Formula & Space group & System & Method & Remark & Result & measured \\
\hline
TaRhTe4 & Pmn21 & - & DFT-PBE & - & calculated E_gap 0.00 eV & - \\
α-ZrSi & - & neutral Zr-site vacancy, supercell size: 32 atoms, chemical potential limit: Zr-rich & DFT-PBEsol & - & energy of formation 4.19 eV & - \\
HfZrN2 & C2/m, no. 12 & - & PET-OMAD-S (machine-learned potential) & - & minimum optical phonon frequency ω_min at the Γ point (imaginary modes negative) 125.1 cm⁻¹ & - \\
Sb2Te3 & Pnma, no. 62 & 2D form, 2 ML & PBE+D3(BJ) & - & cleaving energy 0.55 J m⁻² & - \\
SrCdSnH2 (11-20) & P3m1, no. 156 & thickness t = 7.1 Å & DFT (r2SCAN) & - & VBM depth below vacuum 4.44 eV & - \\
cubic AlP & - & - & DFT (LDA) & - & calculated widest DOS gap near the Fermi level EF 1.495 eV; calculated HOMO-LUMO gap 1.495 eV & band gap 2.45 eV (300 K) \\
Ba2AlNbO6 & Pmm2, no. 25 & - & DFT-PBE & - & lattice constant a 4.031 angstrom; unit-cell parameter b 8.060 angstrom; unit cell dimension c 4.043 angstrom; theoretical density 6.202 g/cc; mean distance to the closest neighbouring atom 2.136 angstrom; mean interatomic distance between aluminum and its 6 nearest neighbouring atoms 2.029 angstrom & - \\
WMoSi4 & C2/m & - & MACE-MPA-0 (machine-learned potential) & - & atomic volume 13.5 Å³ per atom & - \\
CaZnF4 & Cmmm & (010) surface, 14.1 Å film & DFT-PBEsol & - & VBM depth below vacuum 7.87 eV & - \\
Ba2N2C2S2ICl & Pm, no. 6 & - & DFT-PBEsol & - & ΔH_mix relative to BaNCSCl (P21/m) and BaNCSI (P21/m) 20.11 meV per atom & - \\
B4N3P & R-3m & sheet, 5 layers & PBE+D3 & doubtful & electron affinity 3.21 eV & - \\
B2 NiAl (110) & Pm-3m, no. 221 & thickness t = 16.4 Å & DFT-PBEsol & - & electron work function 4.84 eV & work function 4.8 eV (single crystal, (110) face) \\